Sr3CaO12 (C2), +5.4% shear strain between [010] and [001] | DFT-r2SCAN | calculated minimum vertical band gap 2.874 eV
tetragonal Fe2CoAlC (P4/mmm, No. 123), at 1.5 GPa | DFT-HSE06 | electronic density of states near the Fermi level (within about 0.2 eV) 0.216 states/eV per atom | spin polarisation near the Fermi level -47.87 % | largest atomic spin magnetic moment 2.377 μ_B
Rh6ZnPt (Cmmm) | HSE03 | calculated VBM–CBM gap 0.0 eV
orthorhombic Ni2MoGe2Si4 (C222, No. 21) | DFT (LDA) | electronic density of states near the Fermi level (within about 0.2 eV) 0.553 states/eV per atom
AgSb2BiSe6, atomically thin sheet | revTPSS | calculated minimum vertical band gap 0.735 eV
hexagonal NaLuTe2 (P63/mmc, No. 194) | DFT-r2SCAN | E_f -1.5 eV/atom
monoclinic C6H9N3S2 (P21, No. 4) | rVV10 | electron band mass 1.94 m_e
monoclinic Ge2ZnO2Cl2 (C2/m, No. 12) | DFT (LDA) (remark: doubtful: it includes the strain energy of another functional's geometry) | E_f -1.3 eV/atom
tetragonal LaCoNb2O7Br (P4/mmm, No. 123), (001) biaxial strain, ε_∥ = +1.5%, ε_⊥ = 0 | DFT-r2SCAN | net spin moment 0.2 Bohr magnetons per atom
cubic KBaHgSb (F-43m, No. 216) | DFT-PBEsol | median photon energy hν for optical transitions 1.775 eV
orthorhombic CaPbSn2Te4 (Imma, No. 74), ordered, space group Imma, 46% unlike pairs | PET-OMAD-S (machine-learned potential) | E_f -0.6 eV/atom
cubic EuPt4Ag (F-43m, No. 216) | PET-OMat-S (machine-learned potential) (remark: not the ground state) | V/N 19 Å³ per atom
tetragonal LaRuC2 (P41, No. 76) | PET-OMAD-S (machine-learned potential) | E_f -0.1 eV/atom
triclinic In4ZrTe4 (P-1, No. 2) | DFT-PBEsol | lowest zone-center optical phonon frequency (negative if imaginary) 25.71 cm-1
Sn4Ge4SeSTe6 (Pm) | optPBE-vdW | calculated minimum vertical band gap 0.487 eV
cubic calcium metasilicate perovskite (Pm-3m, No. 221), ε = -4.5% along [001], all other strain components zero | LDA (VWN) | calculated VBM–CBM gap 4.5 eV
orthorhombic NpPt (Cmcm, No. 63), (001) biaxial strain, ε_∥ = +3%, ε_⊥ = 0 | optB88-vdW | net spin moment 2.0 Bohr magnetons per atom
C5H8F4N2O (C2/c), at 2 GPa | HSE06+D3(BJ) | calculated VBM–CBM gap 6.4 eV
tetragonal RbBe4As3 (P4/mmm, No. 123) | PET-OMAD-S (machine-learned potential) | c44 30.28 GPa | Poisson's ratio ν_H in the Hill approximation 0.218 | isotropic aggregate V_P 4.800 km s⁻¹ | shear sound speed (polycrystalline) 2.884 km s⁻¹ | Debye characteristic temperature from elastic data 365.9 K
Ni2SbAsO8 (Imm2) | DFT-r2SCAN | V/N 10 Å³ per atom
hexagonal TaNbC2 (P-6m2, No. 187), at 5 GPa | WC | electronic density of states near the Fermi level (within about 0.2 eV) 0.400 states/eV per atom | ⟨v_F⟩ 4.443 10⁵ m/s
cubic LAO (Pm-3m, No. 221) | SevenNet-l3i5 (machine-learned potential) | V/N 11 Å³ per atom; vs experiment: volume = 11.11 Å³/atom (diffraction)
C4H10Se (P21), at 1 GPa | r2SCAN+D3(BJ) (remark: without LO-TO splitting) | highest optical phonon frequency at Γ 3136 cm-1
monoclinic PbSnSe2 (P21/m, No. 11) | M06-HF | calculated minimum vertical band gap 5.624 eV